{"compound": "ordered Mg₀.₂Hg₀.₈S", "space_group": "#156", "system": "P3m1 order with 20% unlike pairs", "method": "SevenNet-0+D3(BJ) (machine-learned potential)", "bulk modulus B_0 [GPa]": 54}
{"compound": "4H-SiC", "space_group": "P63mc", "method": "GFN1-xTB (tight binding)", "mean atomic volume [Å³ per atom]": 11.3, "experiment": "SiC (51-layer polytype, R3m): volume 10.34 Å³/atom (diffraction)"}
{"compound": "CoAg", "space_group": "#166", "method": "DFT (PBEsol)", "cell parameter a [Å]": 2.671, "c [Å]": 13.32, "density ρ [g/cm^3]": 10.10, "average distance from each atom to its closest neighbor [Å]": 2.671, "shortest Co–neighbor distance in the first coordination shell [Å]": 2.671, "maximum distance from Co to its first-shell neighbors [Å]": 2.703}
{"compound": "hcp Cu", "system": "+3% biaxial strain in the (0001) plane", "method": "sX-LDA", "D(E) averaged from about 0.2 eV below to about 0.2 eV above E_F [states/eV per atom]": 0.216, "mean Fermi speed [10⁵ m/s]": 14.91}
{"compound": "BaSrPb2Se4", "space_group": "P2/m", "method": "optB88-vdW", "mean atomic volume [Å³ per atom]": 32.0}
{"compound": "C₁₂H₁₄N₄O₆Zn", "space_group": "#2", "system": "at 1 GPa", "method": "r²SCAN+D4", "remark": "doubtful", "harmonic mean of the directional hole effective masses [m_e]": 2.571}
{"compound": "TiPdNiGa", "space_group": "#216", "method": "hybrid DFT (HSE06)", "remark": "doubtful: it includes the strain energy of another functional's geometry", "heat of formation [eV per atom]": -0.65}
{"compound": "Cs₅AuCl₄", "space_group": "#12", "method": "WC", "remark": "doubtful: it includes the strain energy of another functional's geometry", "heat of formation [eV per atom]": -1.81}
{"compound": "In₂SnSe₃", "space_group": "#11", "method": "TPSS", "remark": "doubtful: it includes the strain energy of another functional's geometry", "heat of formation [eV per atom]": -0.45}
{"compound": "CaC₂", "space_group": "#139", "system": "-3.6% biaxial strain in the (110) plane", "method": "GW (G0W0@PBE)", "theoretical band gap E_g [eV]": 2.69}
{"compound": "Rb₂TaSBr₅", "space_group": "#107", "method": "hybrid DFT (HSE06)", "heat of formation [eV per atom]": -1.49}
{"compound": "SrSnO₃", "space_group": "#74", "system": "+3.6% uniaxial strain along [010]", "method": "PBEsol+D3(BJ)", "remark": "doubtful", "harmonic mean of the directional hole effective masses [m_e]": 1.775}